Calculated properties

Ba1 O2 Zn1 (#166) | DFT-LDA | calculated direct gap Eg,dir: 3.036 eV
GeHfO3 (R3m) | HSE06 hybrid DFT | calculated direct gap Eg,dir: 4.775 eV
La4 O12 Ti3 (#148) | AM05+U | calculated direct gap Eg,dir: 3.271 eV; vs measured: band gap = 3.95 eV (powder, diffuse reflectance onset)
SrCaYAgSe4 (P2/m), -1.6% biaxial strain in the (001) plane | mTASK | calculated direct gap Eg,dir: 2.633 eV
Ba1 H1 K1 O1 (#129) | HSE06 hybrid DFT | calculated direct gap Eg,dir: 2.123 eV
Pt1 S2 Se2 Sn1 (#12), +0.8% uniaxial deformation along [001] | PBE0 | calculated direct gap Eg,dir: 2.296 eV
Al3 B1 N4 (#215), (110) in-plane biaxial strain of +1% | HSE06 hybrid DFT | calculated direct gap Eg,dir: 4.510 eV
Cu1 P1 Pt1 S2 (#36) | HSE06 hybrid DFT | calculated direct gap Eg,dir: 1.343 eV | orientationally averaged effective hole mass (harmonic average): 0.453 m_0
AlN (Fm-3m), -3% biaxial strain in the (110) plane | GW (G0W0@LDA) | calculated direct gap Eg,dir: 7.865 eV; vs measured: AlN (F-43m): smallest direct gap = 5.93 eV (film, spectroscopic ellipsometry)
Mg3CdO4 (Cmmm) | DFT-LDA | calculated direct gap Eg,dir: 2.538 eV
ordered In0.375Al0.625P0.75As0.25 (#160) | r2SCAN+rVV10 | calculated direct gap Eg,dir: 1.488 eV
NaH2N (Pmmn) | r2SCAN meta-GGA | calculated direct gap Eg,dir: 2.664 eV
C1 Ge1 (#136) | DFT (PBEsol) | calculated direct gap Eg,dir: 2.197 eV
N3 W1 Y1 (#40) | DD-RSH-CAM | calculated direct gap Eg,dir: 3.080 eV
ordered Mg0.2Hg0.8S0.2Te0.8 (#44), -3% uniaxial deformation along [001] | HSE06 hybrid DFT | calculated direct gap Eg,dir: 0.366 eV | E_strained − E_unstrained: 2.190 meV per atom | σ (uniaxial, tension positive): -0.693 GPa
Cl1 Cs1 F6 (#166), +1% uniaxial deformation along [11-20] | DFT-LDA | calculated direct gap Eg,dir: 3.353 eV
ordered Ga0.2Al0.8P0.4As0.6 (#44) | evGW@r2SCAN | calculated direct gap Eg,dir: 2.305 eV
Cd2 Hg1 S3 (#44) | HSE06@PBE | calculated direct gap Eg,dir: 1.445 eV
B1 Se1 (#166), in the unit cell of BS | DD-r2SCANH | calculated direct gap Eg,dir: 4.581 eV
ordered Mg0.25Zn0.75S (#115) | PBE0 | calculated direct gap Eg,dir: 4.282 eV; vs measured: Mg0.25Zn0.75S (alloy, P63mc): band gap = 3.95 eV (film, 300 K, optical transmission)
stannite Cu2CdSiTe4, (001) in-plane biaxial strain of +1.5% | B3LYP+SOC | calculated direct gap Eg,dir: 1.051 eV | E_strained − E_unstrained: 2.422 meV per atom | direction-averaged in-plane stress σip (positive for tension): 0.859 GPa
CsTl2InCl6 (R3) | HSE06 hybrid DFT | calculated direct gap Eg,dir: 4.822 eV
ordered Sn0.4Ge0.6Se0.2Te0.8 (#160) | HSE06 hybrid DFT | calculated direct gap Eg,dir: 0.893 eV
Ag2 Cs1 F6 Rh1 (#148), -0.8% uniaxial deformation along [11-20] | HSE06 hybrid DFT | calculated direct gap Eg,dir: 4.075 eV
CsCd2GaSe4 (I-42m) | TM | calculated direct gap Eg,dir: 0.230 eV
Ag1 F4 Rh1 (#65) | DFT-LDA | calculated direct gap Eg,dir: 0.629 eV
lonsdaleite Si | DFT (PBEsol) | calculated direct gap Eg,dir: 0.965 eV; vs measured: Si (phase not stated): smallest direct gap = 3.4 eV (4.2 K, at Γ point)
As2 Ba1 Mg1 Sr1 (#36), at 2 GPa | HSE06 hybrid DFT | calculated direct gap Eg,dir: 1.652 eV
Sc2GeSb2Te7 (P-3m1), +2% biaxial strain in the (0001) plane | rVV10 | calculated direct gap Eg,dir: 0.496 eV
Se6 Ti1 Zr2 (#12) | HSE06 hybrid DFT (remark: doubtful) | calculated direct gap Eg,dir: 0.772 eV
B1 NaBr | HSE06@PBE | calculated direct gap Eg,dir: 5.316 eV; vs measured: band gap = 7.5 eV (NaCl structure)
Br6 Cd1 Ga1 Rb1 (#149) | DD-RSH-CAM | calculated direct gap Eg,dir: 5.340 eV